## ZnSiN2 (P-6m2), at 1.5 GPa
PBE+D3(BJ) results
V/N: 11.4 Å^3/atom

## CaPbHf2O6 (P4/mmm, No. 123)
LDA results
calculated direct band gap: 3.004 eV

## InN (F-43m)
PBE0 results
calculated band gap: 0.99 eV
experiment: band gap = 0.61 eV (zincblende, direct)

## SrPbTi2O6 (P4/mmm, No. 123), biaxially strained by -0.75% in the (001) plane
PBE results
remark: doubtful
CBM effective mass: 0.64 m0

## NaAgClBr (R3m, No. 160), +3% (0001) biaxial strain, out-of-plane dimension fixed
PBE results
average nearest-neighbor distance: 2.874 Å
minimum distance from Br to its nearest neighbors: 2.881 Å
first-shell Br bond distance (max.): 3.135 Å

## LiGaS2 (P-3m1, No. 164)
PBEsol results
remark: without LO-TO splitting
maximum zone-center phonon frequency (no LO-TO splitting): 370 cm⁻¹

## WReSe4 (P-6m2)
optB88-vdW results
magnetization M: 0.00 μ_B/atom

## BaPt3O6 (Cmmm)
vdW-DF results
density of states within about 0.2 eV of the Fermi energy: 0.381 states/eV per atom

## TiSiN2O (Cc, No. 9)
PBEsol results
remark: doubtful
hole effective mass mh* harmonically averaged over directions: 2.247 m0

## Sr3Ge2As4 (P21/c, No. 14), biaxially strained by -1% in the (001) plane
PET-MAD-S 1.6 (machine-learned potential) results
V/N: 27.3 Å^3/atom
experiment: unstrained Sr3Ge2As4 (P21/c): volume = 27.21 Å³/atom (diffraction)

## MoFeCo (Cmcm, No. 63)
PBE results
formation enthalpy: 0.00 eV/atom

## Dy2Co7B3 (P6/mmm, No. 191)
PBE results
V/N: 11.6 Å^3/atom
experiment: volume = 11.73 Å³/atom (diffraction)

## Ni4PdCuSn2 (R-3m, No. 166)
PBE results
formation enthalpy: -0.19 eV/atom

## La2Mn2SnO9 (C2/m, No. 12)
r2SCAN results
largest local spin magnetic moment μ_spin: 2.980 μ_B

## MnFePt2 (I-4m2, No. 119)
PBEsol results
remark: not the ground state
magnetization M: 1.82 μ_B/atom

## Ag2PbO2 (C2/c, No. 15), biaxially strained by +3% in the (001) plane
CHGNet 0.3.0 (machine-learned potential) results
V/N: 18.9 Å^3/atom
experiment: unstrained Ag2PbO2 (C2/c): volume = 17.30 Å³/atom (diffraction)

## GaB5P3As3 (P3m1, No. 156), uniaxial [0001] strain of +0.5%
PBEsol results
cell parameter a: 3.345 Å
unit cell dimension c: 17.08 Å
theoretical density: 4.429 g/cc
average nearest-neighbor distance: 2.039 Å
minimum distance from Ga to its nearest neighbors: 2.303 Å
first-shell Ga bond distance (max.): 2.416 Å

## BaSrTi2O6 (I4mm, No. 107), applied [001]–[100] shear of +4.5%
SevenNet-0 (machine-learned potential) results
remark: doubtful: the reference from which the result counts may be unsound
total energy per atom referenced to zero strain: 5.720 meV/atom

## AgCuIn4 (I422, No. 97), biaxially strained by -2% in the (110) plane
PBEsol results
V/N: 20.1 Å^3/atom

## ZrNi3 (Pm-3m, No. 221), constrained to the TiNi3 lattice
PBEsol results
average nearest-neighbor distance: 2.518 Å
average distance from the Zr site to its 12 nearest neighbors: 2.518 Å

## Ni4Cd3Si3 (Pm, No. 6)
SevenNet-l3i5 (machine-learned potential) results
VRH shear modulus G: 36.43 GPa
VRH Young's modulus: 97.45 GPa

## Mg3Zn5O8 (P3m1), P3m1 order with 12% unlike pairs
MACE-MPA-0+D3(BJ) (machine-learned potential) results
V/N: 12.0 Å^3/atom

## Au3Ag3In2 (Pmm2)
PET-MAD-S 1.6 (machine-learned potential) results
frequency of the lowest Γ-point optical mode (negative values denote imaginary frequencies): 43.91 cm⁻¹

## MgLu4Pd2Zn (R-3m, No. 166), biaxially strained by +1.2% in the (0001) plane
MACE-MPA-0 (machine-learned potential) results
V/N: 22.0 Å^3/atom

## MnSnCl6 (R3, No. 146), biaxially strained by +1% in the (0001) plane
BLYP results
largest local spin magnetic moment μ_spin: 4.319 μ_B

## VReSe4 (P-6m2, No. 187)
r2SCAN results
magnetization M: 0.24 μ_B/atom

## AgCuIn (Imma, No. 74)
PBEsol results
density of states within about 0.2 eV of the Fermi energy: 0.288 states/eV per atom

## Pb5SnSe6 (P2/m, No. 10), biaxially strained by -0.8% in the (010) plane
GFN1-xTB (tight binding) results
V/N: 25.1 Å^3/atom

## KYBiTaO6 (P4mm, No. 99)
HSE06@PBE results
calculated direct band gap: 3.555 eV

## Pb2SSe (R-3m, No. 166), biaxially strained by -1.2% in the (10-10) plane
PBE results
total energy per atom referenced to zero strain: 2.133 meV/atom
average in-plane stress (tensile positive): -1.010 GPa

## TmNi2B2C (I4/mmm, No. 139), applied [001]–[100] shear of +4.5%
PBE results
average nearest-neighbor distance: 1.850 Å
minimum distance from Ni to its nearest neighbors: 2.072 Å
first-shell Ni bond distance (max.): 2.100 Å

## Ga2AlPAs2 (I-4m2, No. 119), biaxially strained by +3% in the (001) plane
PET-MAD-S 1.6 (machine-learned potential) results
total energy per atom referenced to zero strain: 13.13 meV/atom
average in-plane stress (tensile positive): 3.132 GPa